DFT results

PtBi2 (I4/mmm) (+2% biaxial strain in the (001) plane) was studied in optB88-vdW, where its density of states within about 0.2 eV of the Fermi energy equals 0.462 states/eV per atom and its average of the two in-plane principal stresses (tension taken as positive) equals 1.662 GPa.
Within PBEsol, Mg2Sn3O5 (#44) is found to have a volumetric mass density of 4.962 g/cc, a mean nearest-neighbor separation of 1.998 Å, an a-axis length of 3.250 Å, a lattice parameter b of 18.82 Å, a length of lattice vector c of 5.305 Å and an average Sn-site bond length (4 nearest neighbors) of 2.458 Å.
Within LDA, PdNi5Al6 (#12) (-1.5% equibiaxial strain in (010)) is found to have a density of states within about 0.4 eV of the Fermi energy of 0.404 states/eV per atom.
Mo (#229) was studied in CHGNet 0.3.0 (machine-learned potential), where its polycrystalline longitudinal sound velocity equals 5.962 km s⁻¹, its vt (polycrystal) equals 2.193 km s⁻¹ and its θD from elastic constants equals 294.7 K. In experiments on it, the longitudinal speed of sound is 6475 m/s (293 K), the transverse speed of sound is 3.35 km/s (polycrystal, 295 K) and the Debye temperature is 460 K (calorimetric, low-temperature specific heat).
Within PBEsol, RuPdNi2Ge4 (Pm) is found to have an a-axis length of 5.678 Å, a lattice parameter b of 3.221 Å, a length of lattice vector c of 6.210 Å, a volumetric mass density of 8.997 g/cc, a mean nearest-neighbor separation of 2.399 Å and a β (conventional cell) of 90.21 degrees.
Sc3YIn2Ga3N9 (#157) (uniaxial [1-100] strain of -1%) was studied in PET-MAD-S 1.6 (machine-learned potential), where its E(ε) − E(0) equals 0.795 meV atom⁻¹ and its uniaxial normal stress (compression negative) equals -2.240 GPa.
Ta4NiAl11 (#21) (+2% equibiaxial strain in (001)) was studied in EAM (force field) (remark: doubtful: it relaxed to a cell whose proportions differ from the given one's by over 8%), where its E(ε) − E(0) equals 7.120 meV atom⁻¹ and its average of the two in-plane principal stresses (tension taken as positive) equals 3.193 GPa.
Within WC, zinc-blende SiGe (F-43m) is found to have a theoretical VBM–CBM gap of 0.51 eV. In experiments on Si0.5Ge0.5 (alloy, amorphous), the optical gap is 1.45 eV (film, hydrogenated a-Si,Ge:H, about 50 at.% Ge, glow discharge, Tauc plot).
L12 TiPt3 (#221) (-0.5% equibiaxial strain in (110)) was studied in PET-OMat-S (machine-learned potential), where its E(ε) − E(0) equals 1.003 meV atom⁻¹ and its average of the two in-plane principal stresses (tension taken as positive) equals -2.100 GPa.
Within PBEsol, cristobalite-type BAsO4 (+2% equibiaxial strain in (110)) is found to have a theoretical lowest direct band-gap energy E_dir of 4.739 eV.
Within SevenNet-l3i5 (machine-learned potential), TaRuCN (#160) (remark: without LO-TO splitting) is found to have a highest optical phonon frequency at Γ of 672 cm-1.
Within PBEsol, Zr2InC MAX phase (#194) (+1% equibiaxial strain in (0001)) is found to have a theoretical VBM–CBM gap of 0.00 eV.